When Y₂Ti₃B₂ in Pmmn is calculated with DFT (r2SCAN), the ΔEf is -0.41 eV per atom.
When Sr₃Mn₂Sc₂As₂O₅ in I4/mmm is calculated with hybrid DFT (HSE06), the ΔEf is -2.50 eV per atom.
When CoMoF7 in P21 is calculated with r2SCAN+U+rVV10, the ΔEf is -2.47 eV per atom.
When BaHf15O31 in P1 is calculated with DFT (r2SCAN), the ΔEf is -3.69 eV per atom.
We ran DFT (r2SCAN) on MgTiNb₂ in P4/nmm and found that its ΔEf is 0.03 eV per atom.
We ran DFT (r2SCAN) on Sr₂SnWO₆ in P2₁/c and found that its ΔEf is -2.60 eV per atom.
We ran DFT (r2SCAN) on CaCdVO₃Te in P1 and found that its ΔEf is -2.26 eV per atom.
When TaCN₃ in R3̄ is calculated with r2SCAN+rVV10, the ΔEf is -0.53 eV per atom.
We ran DFT (r2SCAN) on Rh2FeAl in I4/mmm and found that its ΔEf is -0.72 eV per atom.
In the lab, Zn3Sb2 (phase not stated) shows a formation enthalpy of -30.5 kJ/mol, or -0.0632 eV/atom (298 K). When trizinc diantimonide in P4₂/nmc (no spin) is calculated with r2SCAN+rVV10, the ΔEf is 0.00 eV per atom.
When Zn₂OSe in P2₁/c is calculated with r2SCAN+rVV10, the ΔEf is -1.18 eV per atom.
We ran r2SCAN+rVV10 on Mo₅NiP₂ in C2 and found that its ΔEf is -0.35 eV per atom.
When CoFe3In3SnO12 in P63mc is calculated with r2SCAN+U, the ΔEf is -1.77 eV per atom.
We ran DFT (r2SCAN) on Be₄AlO₄N in P1 and found that its ΔEf is -2.58 eV per atom.
Experiment gives GeSe2 (phase not stated) a formation enthalpy of -93.2 kJ/mol (single crystal, 298.15 K, mean of two discrepant calorimetric methods, uncertainty 12 kJ/mol, fluorine combustion). We ran r2SCAN+rVV10 on germanium(IV) selenide in P2₁/c and found that its ΔEf is -0.29 eV per atom.
When Mg2SiTe4 in P-42c is calculated with r2SCAN+rVV10, the ΔEf is -0.51 eV per atom.
We ran DFT (r2SCAN) on TiMo2N4 in C2/m and found that its ΔEf is -0.81 eV per atom.
When Si₃O₄N₂H₂ in I4̄2m is calculated with r2SCAN+rVV10, the ΔEf is -2.02 eV per atom.
When tungsten(II) oxide in P4₂/mmc is calculated with r2SCAN+U, the ΔEf is -0.85 eV per atom.
When Ca2Mn3O8 in C2/m is calculated with r2SCAN+U, the ΔEf is -2.43 eV per atom.
When Cu₂CSe₃ in Cmc2₁ is calculated with r2SCAN+rVV10, the ΔEf is -0.08 eV per atom.
When Y8Cu4MnFe3O20 in Pm is calculated with r2SCAN+U, the ΔEf is -2.79 eV per atom.
When Sr₃Nb₂CS₄ in Cmmm is calculated with DFT (r2SCAN), the ΔEf is -1.38 eV per atom.
We ran DFT (r2SCAN) on BiPaHfO₆ in C2/m and found that its ΔEf is -3.10 eV per atom.
We ran r2SCAN+rVV10 on Ge₂SiS₆ in P4₂/m and found that its ΔEf is -0.49 eV per atom.
We ran DFT (r2SCAN) on Y8TiB12CO2 in P-3m1 and found that its ΔEf is -1.07 eV per atom.
Experimentally, ScIr2 (Fd-3m) has a formation enthalpy of -198.9 kJ/mol (powder, direct synthesis calorimetry). When ScIr₂ in R32 (no spin) is calculated with DFT (r2SCAN), the ΔEf is -0.81 eV per atom.
We ran r2SCAN+rVV10 on FeCoRhSbAs₄ in Pc and found that its ΔEf is -0.27 eV per atom.
When Zr₂SiSe₆ in P1̄ is calculated with r2SCAN+rVV10, the ΔEf is -1.17 eV per atom.
When BaCN2 (phase not stated) is measured, the formation enthalpy is -63.6 kcal/mol (298 K). We ran r2SCAN+rVV10 on BaCN2 in R-3c and found that its ΔEf is -0.92 eV per atom.
When lithium aluminium chloride in P2₁/c is calculated with PBE0, the ΔEf is -1.81 eV per atom.
We ran r2SCAN+rVV10 on ZrRuP₂ in Pbcm and found that its ΔEf is -0.95 eV per atom.